## Cu2P2O7 (space group Cmcm)
HSE06 hybrid DFT results
computed electronic band gap: 4.15 eV

## SiNH (space group Pmn2_1), NM calculation
r²SCAN+rVV10 results
computed electronic band gap: 5.21 eV

## NdFeO3 perovskite
r2SCAN meta-GGA results
remark: 4f levels left out
computed electronic band gap: 1.69 eV
experiment: optical gap = 2.06 eV (orthorhombic)

## Rb2K2TiSiF12 (space group R-3m)
r2SCAN meta-GGA results
computed electronic band gap: 5.40 eV

## Zr2AuIn2 (space group I4_1/amd)
r2SCAN meta-GGA results
computed electronic band gap: 0.00 eV

## BaB5O7N (space group P21)
r2SCAN meta-GGA results
computed electronic band gap: 7.83 eV

## KNaMoO2F4 (space group P4/nmm)
HSE06 hybrid DFT results
computed electronic band gap: 3.34 eV

## VRh (space group Pm-3m)
r2SCAN meta-GGA results
computed electronic band gap: 0.00 eV

## SrTi3O4 (space group C2/m)
r²SCAN+U results
computed electronic band gap: 0.45 eV

## ScVO4 (space group P2_12_12)
HSE06 hybrid DFT results
computed electronic band gap: 4.23 eV
experiment: ScVO4 (I41/amd): optical gap = 3.49 eV (77 K, lowest band of the luminescence excitation spectrum)

## La2ZnRhSe6 (space group P-1), NM calculation
r²SCAN+rVV10 results
computed electronic band gap: 0.56 eV

## Cu2PtRuO5 (space group P-1)
r2SCAN meta-GGA results
computed electronic band gap: 0.00 eV

## ZnAl2TiS6 (space group Imma), NM calculation
r²SCAN+rVV10 results
computed electronic band gap: 1.02 eV

## GdInO2 (space group C2/c)
r2SCAN meta-GGA results
computed electronic band gap: 0.38 eV

## Ru35BeO2 (space group P3m1)
r2SCAN meta-GGA results
computed electronic band gap: 0.00 eV

## Mg3B7O13Cl (space group F-43c)
HSE06 hybrid DFT results
computed electronic band gap: 7.98 eV